At the LDA level, Rh2In3 [P-3m1] (-0.8% uniaxial strain along [0001]) shows a calculated band-gap energy of 0.0 eV.
According to HSE06, Mo2SnS2Se4 [P3m1] has a calculated band-gap energy of 0.4 eV.
According to HSE06, Th4N4BrCl3 [I4mm] has a calculated band-gap energy of 3.6 eV.
According to r2SCAN, MnZn2CoSe4 [P-42m] has a calculated band-gap energy of 0.4 eV.
According to LDA, Sr3PbSe4 [P4/mmm] has a calculated band-gap energy of 1.2 eV.
According to HSE06, ScNbCo4 [F-43m] has a calculated band-gap energy of 0.0 eV.
According to LDA+SOC, hafnium ditelluride [P63mc] has a calculated band-gap energy of 0.0 eV.
According to rev-vdW-DF2, antimony sulfobromide [P3m1] (on the lattice of InSBr) has a calculated band-gap energy of 1.2 eV. Experimentally, unstrained SbSBr (Pnma) has a band gap of 2.2 eV.